Task: estimate the r2SCAN meta-GGA result for Ta11W (space group #65) (+4.5% biaxial strain in the (001) plane, other dimensions held).
Answer: mean distance to the nearest neighbour 2.906 Å, shortest distance from W to its first shell of neighbours 2.875 Å and longest distance from W to its first shell of neighbours 2.916 Å

Q: What does HISS give for ScMnGe (space group P-62m)?
A: The density of states within about 0.2 eV of the Fermi level is 0.235 states/eV per atom, the spin polarisation near the Fermi level is -73.88 % and the largest spin moment on one atom is 4.293 μB.

Task: estimate the HSE06 hybrid DFT result for Pb4Sn3Te7 (space group #160).
Answer: calculated smallest direct gap 0.757 eV

Q: What does HSE06 hybrid DFT give for NbV4Co (space group F-43m)?
A: The net magnetic moment is 0.48 μB/atom.

Q: What does DFT (PBEsol) give for Pd3Zn8 (space group #12)?
A: The mean distance from the Pd site to its 12 nearest neighbours is 2.691 Å.

Q: What does HSE06 hybrid DFT give for Zn3Al2S5Se (space group R3) (+3% biaxial strain in the (0001) plane, other dimensions held)?
A: The mean distance to the nearest neighbour is 2.319 Å, the shortest distance from Se to its first shell of neighbours is 2.409 Å and the longest distance from Se to its first shell of neighbours is 2.409 Å.

As measured, C4H8N2O3 (P21) at ambient pressure has a volume of 8.03 Å³/atom (90 K, diffraction).
Task: estimate the MACE-MPA-0+D3(BJ) (machine-learned potential) result for C4H8N2O3 (space group P21) (at 2 GPa).
Answer: volume 7.7 Å³/atom

Task: estimate the SevenNet-0 (machine-learned potential) result for CoPtNi2Si4 (space group Amm2) (Amm2 order with 50% unlike pairs) (remark: doubtful: it relaxed to a cell whose proportions differ from the given one's by over 8%).
Answer: volume 12.3 Å³/atom

Q: What does MACE-MPA-0 (machine-learned potential) give for MnPdPtTe6 (space group #149)?
A: The elastic constant C44 is 12.32 GPa, the Poisson's ratio (Hill average) is 0.326, the longitudinal speed of sound in a polycrystal is 2.800 km/s, the transverse speed of sound in a polycrystal is 1.422 km/s and the elastic Debye temperature is 159.6 K.

Task: estimate the OFR2 result for CoIrV2 (space group #166) (remark: not the ground state; doubtful: it includes the strain energy of another functional's geometry).
Answer: formation energy -0.21 eV/atom

Task: estimate the revTPSS result for LiO5PV (space group #39) (remark: doubtful: it includes the strain energy of another functional's geometry).
Answer: energy relative to the Pnma structure 36.72 meV/atom

Q: What does DFT-LDA give for Se2SnSr (space group #26)?
A: The calculated band gap is 0.37 eV.